Computed values

1. Ga2Al10AsP7Sb4 in No. 8: DFT-PBEsol crystallographic density Dx 3.521 g/cm3, average nearest-neighbor distance 2.437 angstrom, a-axis lattice constant 40.51 angstrom, length of lattice vector b 4.039 angstrom, lattice parameter c 6.952 angstrom, lattice angle β of the conventional cell 99.86 deg
2. NbPdCu4 in No. 216, neutral Cu_Nb center, 24-atom simulation cell: DFT (r2SCAN) average DOS within approximately ±0.4 eV of the Fermi level 0.471 states/eV per atom
3. Ca3Zn2As4 in C2/m, (010) surface, 4.1 Å film: DFT (r2SCAN) electron affinity 2.9 eV
4. V3W in No. 225: WC average DOS within approximately ±0.2 eV of the Fermi level 1.403 states/eV per atom, mean Fermi speed 4.266 10⁵ m/s
5. ZrSnO4(100) surface in No. 119, 7.9 Å thin film: HISS+SOC electron affinity 3.3 eV
6. MgZr4Cu in No. 123: r²SCAN+SOC average DOS within approximately ±0.4 eV of the Fermi level 0.779 states/eV per atom
7. PdPtSi2 in No. 31: r²SCAN+rVV10+SOC ΔEf -0.6 eV atom⁻¹
8. AgBiF4(101) surface in No. 123, 13.0 Å thin film: vdW-DF3-opt2 electron affinity 4.5 eV
9. Li2SrAg2P2 in No. 166: DFT-PBEsol single-crystal elastic constant C33 96.83 GPa, single-crystal elastic constant C44 28.19 GPa, VRH Poisson's ratio 0.252, aggregate compressional wave velocity VP 4.686 km s⁻¹, transverse sound velocity vt of the polycrystalline aggregate 2.697 km s⁻¹, Debye temperature from elastic constants 341.4 K
10. Y2CuS2Te2O14 in No. 2: DFT (r2SCAN) a-axis lattice constant 5.158 angstrom, length of lattice vector b 7.832 angstrom, lattice parameter c 8.117 angstrom, crystallographic density Dx 4.672 g/cm3, average nearest-neighbor distance 1.731 angstrom, average distance between Y and its 8 nearest neighbours 2.385 angstrom [experiment: a = 5.165, b = 7.815, c = 8.101 Å (298 K, X-ray diffraction, on the paper's own axes)]
11. MnCoPtGa in No. 216: PET-OMat-S (machine-learned potential) lowest optical-branch frequency at the BZ center (negative for an imaginary mode) 157.9 cm^-1
12. MgP2H10O10 in No. 2, Ge_P center, 1 of 4 replaced: r²SCAN+D3(BJ) a-axis lattice constant 5.232 angstrom, length of lattice vector b 6.545 angstrom, lattice parameter c 7.082 angstrom, doped-site bond distance d_avg, averaged over the 3 nearest neighbours 1.759 angstrom, ΔV/V (per-atom volumes) 4.105 %
13. NiAs-type MgTe, Sr_Mg center, 1 of 24 replaced: hybrid DFT (HSE06) calculated widest DOS gap near the Fermi level EF 1.592 eV, calculated HOMO-LUMO gap 1.592 eV [experiment: undoped MgTe (F-43m): band gap 3.6 eV]
14. TiNi12 in No. 139, neutral V_Ni center (12-fold site), supercell size: 26 atoms, chemical potential limit: Ti-rich: DFT-PBEsol formation enthalpy 1.3 eV
15. Fe5Pd7(100) surface in No. 12, 13.2 Å thin film: DFT (r2SCAN) average nearest-neighbor distance 2.562 angstrom, height difference between the highest and lowest nuclei in the film 12.40 angstrom, separation of the closest pair of atoms 2.485 angstrom
16. Sn4S5 in No. 87: DFT (r2SCAN) ΔEf -0.4 eV atom⁻¹
17. AcAlS3 in C2/m: hybrid DFT (HSE06) calculated widest DOS gap near the Fermi level EF 2.855 eV, calculated HOMO-LUMO gap 2.855 eV
18. BeHfSi in P63/mmc, Ga substituting for Si, 1 in 24: PET-OMAD-S (machine-learned potential) substitutional energy 0.6 eV
19. MgY2Ag in No. 225, Pt_Ag center, 1 of 8 replaced: DFT (r2SCAN) substitutional energy -1.9 eV
20. Ca3Au2Ga7 in No. 12, neutral Ga_Au center, 36-atom simulation cell: HSE12s average DOS within approximately ±0.4 eV of the Fermi level 0.283 states/eV per atom
21. Mo5Pt4 in No. 139, neutral V_Mo center (next to 6 Mo and 6 Pt), 27-atom simulation cell: r²SCAN+SOC average DOS within approximately ±0.4 eV of the Fermi level 0.841 states/eV per atom
22. In5Ga3P4As4 in Cm, neutral Ga vacancy (site 3 of 3), 32-atom cell: hybrid DFT (HSE06) (remark: doubtful: a hybrid seldom loses a moment, so this one has probably kept a false state from its start) calculated widest DOS gap near the Fermi level EF 0.655 eV, calculated HOMO-LUMO gap 0.000 eV, net spin magnetic moment per cell 0.000 μB, maximum site-projected spin moment 0.000 μB
23. In8Se in No. 139: vdW-DF3-opt2 (remark: doubtful: it includes the strain energy of another functional's geometry) ΔEf -0.1 eV atom⁻¹
24. Ti2CoPd in P4/mmm, (110) surface, 4.0 Å film: DFT-PBEsol calculated band-gap energy 0.0 eV